First-principles data

At the r²SCAN+rVV10 level, Ag (space group Amm2) (spin-restricted) shows an atomic volume of 17 Å^3/atom. As measured, Ag (Fm-3m) has a volume of 17.05 Å³/atom (293 K, diffraction). At the DFT-r2SCAN level, Be2SiC2 (space group P-4m2) shows an atomic volume of 9 Å^3/atom. According to DFT-r2SCAN, Ti3Ga2N2 (space group R-3m) has an atomic volume of 13 Å^3/atom. According to DFT-PBEsol, Mo$_{5}$UY$_{35}$LaO$_{72}$ (space group P1) has an atomic volume of 13 Å^3/atom.